Computed values

Measurements on Ti (P63/mmc) find a work function of 4.33 eV. At the DFT-PBE level, a (11-20) slab of Ti in P6/mmm (film thickness 4.5 Å) shows a work function φ of 3.32 eV.
At the DFT-PBE level, B2 N1 P1 in R3m shows a lowest zone-center optical phonon frequency (negative if imaginary) of 297.3 cm^-1.
At the HSE06@PBE level, As1 Ga1 In1 P1 in P3m1 shows a calculated energy band gap of 0.74 eV.
Experimentally, AlN (F-43m) has a smallest direct gap of 5.93 eV (film, spectroscopic ellipsometry). According to PBE0@PBE, the (110) surface of AlN in F-43m (12.4 Å film) has a calculated Eg (direct) of 5.011 eV.
At the DFT-PBEsol level, BaSrTiMnO6 in Pmmm (remark: doubtful) shows a DOS near EF (about ±0.4 eV) of 0.085 states/eV per atom and a spin polarization near the Fermi level of 85.63 %.
According to HSE06@PBE, a sheet of In2TeSe in R3m (2 layers) (remark: doubtful) has an ionization potential (IP) of 5.41 eV.
At the DFT-PBE level, the (101) surface of CoIrSi4 in P4/mmm (12.8 Å film) shows a γ_surf of 1.09 J m⁻².
At the DFT-PBE level, Nb1 O4 Ti1 in Cmmm (remark: doubtful: the average over energy may be far from the value at the Fermi level itself, and can even change the other way) shows a DOS near EF (about ±0.4 eV) of 0.467 states/eV per atom.
At the DFT-PBEsol level, the (110) surface of V2MoRu in Fm-3m (8.5 Å film) shows a calculated energy band gap of 0.00 eV.
According to HSE03, S2 Ti1 in Pca2_1 has a calculated Eg (direct) of 1.105 eV.
According to r2SCAN+rVV10, a 2D slab of Hf1 S1 Se1 in P2_1/m (layer count 1) (remark: doubtful: it includes the strain energy of another functional's geometry) has a cleavage energy Ecl of 0.27 J m⁻².
According to PET-OMAD-S (machine-learned potential), a neutral N vacancy (next to 5 Hf and 1 Zr) in Hf4ZrN5 in I4/m (30-atom cell, from the pure elements) has an E_f of 3.32 eV.